DFT (r2SCAN) predicts that 1T-TiSe2 has a bulk modulus of 27 GPa.

DFT (PBE) gives schafarzikite (FeSb2O4) an energy of formation of -1.2 eV per atom.

r²SCAN+D3 gives wurtzite InN (P63mc) an energy of formation of -0.1 eV per atom. As measured, it has a formation enthalpy of -4.8 kcal/mol, or -0.104 eV/atom (298 K).

r²SCAN0 gives CdCl2-type CoCl2 (structure optimized with r2SCAN+rVV10+U) a calculated least direct gap of 5.78 eV. Experimentally, it has an optical gap of 3.35 eV (single crystal, charge-transfer absorption edge).

hybrid DFT (HSE06) predicts that natrotantite (Ta4Na2O11) (r2SCAN-optimized structure) has a calculated least direct gap of 5.18 eV. As measured, it has a smallest direct gap of 4.5 eV (powder, UV-vis diffuse reflectance).

rev-vdW-DF2 predicts that Si2ON2 (Cmc21) has an elastic constant C33 of 312 GPa, an elastic constant C44 of 134 GPa and an elastic constant C66 of 71.2 GPa.

r²SCANh gives body-centered orthorhombic BeH2 a bulk modulus of 27 GPa.

DFT (r2SCAN) gives Gd2Ba3P4S16 (Pbcn) a spin moment of Gd of 6.97 μB.

PET-OMATPES (a learned potential that was trained on r²SCAN), at its own relaxed structure and not DFT's gives nickel tungsten oxide (NiWO4) (P2/c) an energy of formation of -1.9 eV per atom. In the lab, it shows a formation enthalpy of -270.9 kcal/mol (298 K).

DFT (r2SCAN) gives cubic NaClO3 (remark: of the electrons alone, at long wavelengths) a refractive index of 1.52 and a birefringence of 0.000. When NaClO3 (P213) is measured, the refractive index is 1.5131 (G0_3, at 589 nm).

r²SCAN+D4, with HSE06's ε∞ predicts that ilmenite TiNiO3 has a static permittivity of 19. In the lab, it shows a static permittivity of 17.8 (ceramic, microwave frequency (GHz)).

revPBE predicts that NbRh3 (Pm-3m) has a volume of 15 Å³ per atom. When it is measured, the volume is 14.43 Å³/atom (diffraction).

revTPSS predicts that cubic RuSe2 has an energy of formation of -0.4 eV per atom. Experimentally, it has a formation enthalpy of -162.1 kJ/mol (298.15 K, static decomposition pressures).

PBE+D3 predicts that CeSn3 (Pm-3m) has a spin moment of Ce of 0.57 μB.

DFT (r2SCAN) gives chromium boride (Cr5B3) (I4/mcm) a lattice constant a of 5.410 Å and a lattice constant c of 9.862 Å. Experiment gives it a = 5.473 Å (tetragonal).

DFT (PBE) gives rutile-type CoF2 a volume of 12 Å³ per atom. In experiments on it, the volume is 11.69 Å³/atom (diffraction).

DFT (PBEsol) gives AgIO3 (Pca2_1) an energy of formation of -0.3 eV per atom. As measured, it has a formation enthalpy of -0.355 eV/atom (298 K).

revPBE predicts that rhombohedral perovskite CsGeI3 (remark: it relaxed far from the starting structure) has a calculated least direct gap of 2.04 eV. Measurements on CsGeI3 (R3m) find a band gap of 1.63 eV.

HSE06+D3 predicts that vanadium germanide (V5Ge3) (I4/mcm) has a lattice constant a of 9.492 Å and a lattice constant c of 4.735 Å. Measurements on it find a = 9.566, c = 4.841 Å (polycrystal, powder X-ray diffraction).

hybrid DFT (HSE06) predicts that cubic SrF2 has a lattice constant a of 5.811 Å. As measured, it has a = 5.8 Å.

rev-vdW-DF2 predicts that Lu (P6_3/mmc) has an elastic constant C33 of 101 GPa, an elastic constant C44 of 32.9 GPa and an elastic constant C66 of 33.8 GPa. Experiment gives it a C33 of 82.47 GPa (hcp, single crystal, 147.4 K), a C44 of 26.79 GPa (hcp, single crystal, 300 K, adiabatic) and a C66 of 29.12 GPa (hcp, single crystal, 77.2 K).

r²SCAN+rVV10 predicts that monoclinic CuF2 (P2_1/c) has a cohesive energy of 3.82 eV per atom. When it is measured, the cohesive energy is 3.55 eV per atom (heats of formation).

rVV10 predicts that layered perovskite RuSr2O4 (I4/mmm) has a lattice constant a of 3.905 Å and a lattice constant c of 12.922 Å. In experiments on it, a = 3.872, c = 12.746 Å (295 K, synchrotron powder XRD).

RPBE gives Al2MnO4 spinel (remark: in its own antiferromagnetic order) a net moment of 0.0 μB per atom.